First-principles data

Compound & Symmetry & Case & Functional & Remark & Result & experiment \\
\hline
orthorhombic BaAuAgGe₂ & F222 & - & PBEsol & - & density of states within about 0.4 eV of the Fermi level 0.387 states/eV per atom & - \\
GeS2 & I-42d & - & PBEsol & - & volume 23 Å³/atom & volume = 22.88 Å³/atom (diffraction) \\
α-molybdenum monoboride & - & (100) biaxial strain, ε = +1.6% & PBEsol & without LO-TO splitting & top optical phonon 686 cm-1 & - \\
trigonal WHfVO₆ & P312 & - & PET-OMat-S (machine-learned potential) & not the ground state & lowest optical phonon at the zone centre (negative if imaginary) 105.8 cm⁻¹ & - \\
orthorhombic Sc₄BS₃ & Cmmm & - & PET-MAD-S 1.6 (machine-learned potential) & - & bulk modulus 94 GPa & - \\
hexagonal ReIn & P6/mmm & - & HSE06 & - & computed band gap 0.0 eV & - \\
GaScIn2N4 & Cm & +1% biaxial strain in the (100) plane & MACE-MPA-0 (machine-learned potential) & - & energy relative to the unstrained cell 2.635 meV/atom; mean in-plane stress, positive in tension 3.505 GPa & - \\
rhombohedral GeSiC₂ & R3m & under 15 GPa & r²SCAN+rVV10 & - & computed band gap 0.3 eV & - \\
tetragonal Ba₂IrZnN & P4/mmm & -2% uniaxial strain parallel to [110] & rev-vdW-DF2 & - & volume 26 Å³/atom & - \\
monoclinic Rb₂H₂S & C2/c & with the lattice vectors of K₂H₂S & HSE06 & - & computed smallest direct gap 4.710 eV & - \\
tetragonal IrAgCu₂ & P4/mmm & - & r2SCAN & without LO-TO splitting & top optical phonon 222 cm-1 & - \\
cubic Cu₃N (tricopper nitride) & Pm3̄m & (110) biaxial strain, ε = +2.4% & rev-vdW-DF2 & - & computed band gap 0.2 eV & unstrained Cu3N (Pm-3m): band gap = 1.75 eV \\
WPt & Amm2 & - & PBEsol & - & energy of formation -0.2 eV/atom & - \\
Li3MgSc4Pt4 & P-1 & - & PBEsol & - & longitudinal speed of sound in a polycrystal 4.213 km/s; transverse speed of sound in a polycrystal 2.073 km/s; elastic Debye temperature 269.3 K & - \\
MgGa2O3Se & P1 & - & r2SCAN & doubtful & hole mass (harmonic mean over directions) 1.937 m_e & - \\
tetragonal InRh₂Si & P4/mmm & - & r2SCAN & - & density of states within about 0.2 eV of the Fermi level 0.286 states/eV per atom; mean Fermi velocity 6.136 10⁵ m/s; Drude plasma energy (mean over directions) 5.269 eV; Drude plasma energy (in the basal plane) 4.853 eV; Drude plasma energy (along c) 6.014 eV; resistivity times mean free path, ρλ (mean over directions) 15.00 10⁻¹⁶ Ω m² & - \\
Hf4GeSi & I422 & - & r²SCAN+D3(BJ)-ATM & - & volume 19 Å³/atom & - \\
tetragonal ZrPdIn₅ & P4/mmm & - & r2SCAN & - & energy of formation -0.3 eV/atom & - \\
tetragonal VIr₂Rh & P4/mmm & (110) in-plane biaxial strain of +2%, no out-of-plane cell relaxation & optB88-vdW & without LO-TO splitting & top optical phonon 192 cm-1 & - \\
tetragonal MgMnSn & P4/nmm & - & optPBE-vdW & - & volume 20 Å³/atom & - \\
orthorhombic HfTiGe₄ & Amm2 & - & HSE06 & without LO-TO splitting & top optical phonon 261 cm-1 & - \\
SrMg2S3 & P-3m1 & - & PBEsol & - & volume 20 Å³/atom & - \\
chalcopyrite magnesium silicon diphosphide & I4̄2d & under 1.5 GPa & PBEsol+D3(BJ) & - & volume 20 Å³/atom & MgSiP2 (I-42d) at ambient pressure: volume = 20.65 Å³/atom (diffraction) \\
zinc blende cadmium(II) telluride & - & -1.6% uniaxial strain parallel to [110] & MACE-MPA-0 (machine-learned potential) & - & energy relative to the unstrained cell 0.998 meV/atom; uniaxial stress, positive in tension -0.546 GPa & - \\
orthorhombic Zr₂Al₃Ge & Pmm2 & - & MACE-MPA-0 (machine-learned potential) & - & shear modulus (Hill average) 51.21 GPa; Young's modulus (Hill average) 134.0 GPa; Poisson's ratio (Hill average) 0.308; longitudinal speed of sound in a polycrystal 5.943 km/s; transverse speed of sound in a polycrystal 3.130 km/s; elastic Debye temperature 399.1 K & - \\
Cd6SnO8 & Fm-3m & - & r2SCAN & - & volume 14 Å³/atom & - \\
orthorhombic Li₂PdF₃Br & Amm2 & - & SevenNet-0 (machine-learned potential) & - & lowest optical phonon at the zone centre (negative if imaginary) -46.78 cm⁻¹ & - \\
hexagonal dicobalt germanide & P6₃/mmc & - & r2SCAN & - & density 9.448 g/cm³; mean distance to the nearest neighbour 2.346 Å; lattice constant a 3.956 Å; lattice constant c 4.941 Å; mean distance from the Co site to its first shell of neighbours 2.539 Å & density = 8.91 g/cm³ (hexagonal, theoretical), a = 3.92, c = 5 Å (NiAs type) \\
monoclinic GaAl₃P₃As & Pm & - & PBEsol & - & highest zone-centre vibration of the computed cell 429.2 cm⁻¹ & - \\
rhombohedral SrBi₂ZrO₆ & R3̄ & with the lattice vectors of CaBi₂ZrO₆ & HSE06 & - & computed smallest direct gap 3.577 eV & - \\
trigonal La₂AgIn₃ & P3m1 & under 6 GPa & r²SCAN+SOC & - & volume 25 Å³/atom & - \\
Sr2ScSbO6 & I4/m & -0.8% biaxial strain in the (110) plane & r2SCAN & - & energy relative to the unstrained cell 1.846 meV/atom; mean in-plane stress, positive in tension -2.885 GPa & - \\